Computed values

orthorhombic SnGeSe2 in Pmc21, No. 26 was studied in a fit to the RPA's screening (on r²SCAN's bands), where its inverse screening length μ equals 1.21 Å⁻¹.
Within PBEsol, at 300 K with vibrations, orthorhombic PbLu2Se4 in Cmc21, No. 36 is found to have a V(300 K) from PBEsol including phonons of 26.21 Å3/atom.
MgNi2P2 in I4/mmm was studied in r²SCAN, where its ΔH_f equals -0.59 eV atom⁻¹.
hexagonal ErHTe in P-6m2, No. 187 was studied in G0W0 from r²SCAN (remark: 4f levels left out), where its lowest direct E_g^QP (G0W0 from r2SCAN) equals 2.70 eV and its E_g,dir − E_g (G0W0 on r2SCAN) equals 0.11 eV.
Within HSEsol, TlPbCl3 in R3c is found to have a volume per atom of 32.9 Å3/atom.
rhombohedral Eu2CoH6Cl in R-3m, No. 166 was studied in r²SCAN, where its largest atom-resolved magnetic moment equals 6.66 μ_B, its saturation magnetic polarisation J_s equals 1.27 T and its lowest energy among non-FM spin configurations, referenced to FM equals 3 meV per magnetic atom.
Within r²SCAN, rhombohedral CsZn2(BO3)F2 in R32, No. 155 is found to have a calculated density of 3.80 g/cm^3, an E_compound − E_competing phases of 14 meV atom⁻¹ and a cohesive energy per atom of 4.61 eV atom⁻¹.
orthorhombic KTaS3 in Cmc21, No. 36 was studied in HSE06, where its ΔH_f equals -1.24 eV atom⁻¹.
Within GGA-PBE, tetragonal Li2CaHfF8 in I-4, No. 82 is found to have a ΔH_f of -3.56 eV atom⁻¹.
orthorhombic LaMnGa in Amm2, No. 38 was studied in r²SCAN, where its magnetic moment per atom equals 0.34 Bohr magnetons per atom.
Pa2Ru3Os3B4 in P6/mmm was studied in r²SCAN, where its calculated density equals 14.48 g/cm^3, its E_compound − E_competing phases equals 11 meV atom⁻¹, its cohesive energy per atom equals 7.26 eV atom⁻¹ and its density of states at the Fermi energy equals 0.60 per eV per atom.
orthorhombic Li10Hg2S7 in Fmm2, No. 42 was studied in r²SCAN, where its volume per atom equals 17.9 Å3/atom.
Within r²SCAN, monoclinic Os3Be7B7 in Cm, No. 8 is found to have a magnetic moment per atom of 0.00 Bohr magnetons per atom.
orthorhombic CsFeCl4 in Cmcm, No. 63 was studied in r²SCAN+U+rVV10, where its ΔH_f equals -1.46 eV atom⁻¹.
When Ca3Mn2O7 (Cmc21) is measured, the volume is 11.10 Å³/atom (298 K, diffraction). orthorhombic Ca3Mn2O7 in Cmc21, No. 36 was studied in r²SCAN+U, where its volume per atom equals 11.1 Å3/atom.
cubic Ir3Sn7 in Im-3m, No. 229 was studied in GGA-PBE, where its magnetic moment per atom equals 0.00 Bohr magnetons per atom.
Within derived from a Pourbaix diagram (r²SCAN+rVV10, with tabulated energies of ions and oxides), monoclinic MnWO4 in P2/c, No. 13 is found to have a max. ΔG_pbx per Mn atom (pH 0, 1.23 to 1.8 V) of 2.01 eV.
monoclinic In2Si2O7 in C2/m, No. 12 (start: r²SCAN) was studied in GW (G0W0 from r²SCAN), where its computed bandgap energy equals 5.66 eV.
buetschliite-type K2Mn(SeO3)2 was studied in GGA-PBE, where its largest atom-resolved magnetic moment equals 4.20 μ_B, its saturation magnetic polarisation J_s equals 0.00 T and its lowest energy among non-FM spin configurations, referenced to FM equals -13 meV per magnetic atom.
In experiments on MgH2 (P42/mnm), the volume is 10.27 Å³/atom (diffraction). cubic MgH2 in Pn-3m, No. 224 was studied in r²SCAN, where its volume per atom equals 12.4 Å3/atom.
Within GGA-PBEsol, TlTcO3 in Fd-3m is found to have a ΔH_f of -1.26 eV atom⁻¹.
rhombohedral Al2CrVO6 in R3, No. 146 was studied in r²SCAN+U, where its ΔH_f equals -2.89 eV atom⁻¹.
Within GGA-PBE, hexagonal Zr2GaN in P63/mmc, No. 194 is found to have a ΔH_f of -1.16 eV atom⁻¹.
EuCN2 in R-3m was studied in GGA-PBE, where its largest atom-resolved magnetic moment equals 6.70 μ_B, its saturation magnetic polarisation J_s equals 1.22 T, its Fermi-level spin polarization magnitude equals 99 % and its lowest energy among non-FM spin configurations, referenced to FM equals 6 meV per magnetic atom.